First-principles data

Pt2Co3Mn3 [#99], (001) in-plane biaxial strain of +2% by MACE-MPA-0 (machine-learned potential) (remark: not the ground state) -> volume per atom 13.4 Å3/atom
AuAgHg2 [Fm-3m] by PBEsol -> volume per atom 18.9 Å3/atom
Hf2ZrO6 [Immm] by PBE -> volume per atom 11.0 Å3/atom
AuInSb2 [#160] by PBE -> volume per atom 33.1 Å3/atom
Cr2CN [#166], FM spin arrangement by PBE -> volume per atom 8.7 Å3/atom
MoRu5 [Cm] by PBEsol -> volume per atom 13.8 Å3/atom
Fe6HfSi6 [#191] by PBE (remark: not the ground state) -> volume per atom 12.4 Å3/atom
Hg2Zn2Se3Te [#6] by LDA -> volume per atom 26.5 Å3/atom
TaSbO5 [I4mm] by PET-OMAD-S (machine-learned potential) -> volume per atom 18.5 Å3/atom
Sn3Sr2BaO9 [#123] by r²SCAN -> volume per atom 13.7 Å3/atom
Ag2PbGeS4 [Ama2] by MACE-MPA-0 (machine-learned potential) -> volume per atom 23.1 Å3/atom
WMoO6 [#99], (001) in-plane biaxial strain of +0.75% by LAK -> volume per atom 14.4 Å3/atom
ScB2AlN4 [P-42m] by SevenNet-l3i5+D3(BJ) (machine-learned potential) -> volume per atom 8.8 Å3/atom
AlGaP2 [#156] by LDA -> volume per atom 19.9 Å3/atom
sinoite (disilicon dinitride oxide), (001) in-plane biaxial strain of -0.8% by r²SCAN -> volume per atom 11.7 Å3/atom; vs observed: unstrained Si2N2O (Cmc21): volume 11.76 Å³/atom (diffraction)
tin dioxide [#180] by RPBE+D3 -> volume per atom 23.3 Å3/atom; vs observed: SnO2 (P42/mnm): volume 11.91 Å³/atom (diffraction)
YTi3N [#221] by SevenNet-l3i5 (machine-learned potential) -> volume per atom 16.4 Å3/atom
K4SbTaO6 [#143], uniaxial strain ∥ [0001]: -1.5% by SevenNet-l3i5+D3(BJ) (machine-learned potential) -> volume per atom 16.8 Å3/atom
Ga3InTeSe3 [#156], (0001) in-plane biaxial strain of +1% by PBE+D3(BJ) -> volume per atom 27.3 Å3/atom
CuPt-ordered AlGaAs2 by r²SCAN -> volume per atom 22.8 Å3/atom
TiZrHf2O8 [#25], (001) in-plane biaxial strain of -1% by PBEsol -> volume per atom 19.3 Å3/atom
Al2CuIr [#123], 8 GPa by PET-MAD-S 1.6 (machine-learned potential) -> volume per atom 12.6 Å3/atom
Sc2Se2Te [#119] by RPBE -> volume per atom 30.3 Å3/atom
InAlSb2 [P-4m2], -0.75% biaxial strain in the (001) plane by PBEsol -> volume per atom 31.3 Å3/atom
GeSi5N8 [#82] by GFN1-xTB (tight binding) -> volume per atom 10.7 Å3/atom
SnSi2Ge3 [Cm], Imm2 order by PBE -> volume per atom 24.4 Å3/atom
tungsten(VI) oxide [#221] by PBE -> volume per atom 14.1 Å3/atom; vs observed: WO3 (P21/c): volume 13.22 Å³/atom (diffraction)
Zr3HfN4 [#166] by PBEsol -> volume per atom 11.7 Å3/atom
Mn3Co2Ni [P-3m1] by SevenNet-0 (machine-learned potential) -> volume per atom 12.4 Å3/atom
Cu3Au-type Ir3Ta by PBE -> volume per atom 15.1 Å3/atom; vs observed: volume 14.70 Å³/atom (diffraction)
Al2Zr6CO [#12], (001) in-plane biaxial strain of +1.2% by SevenNet-0 (machine-learned potential) -> volume per atom 18.0 Å3/atom
Mg4SrSi3 [#123] by PBEsol -> volume per atom 21.7 Å3/atom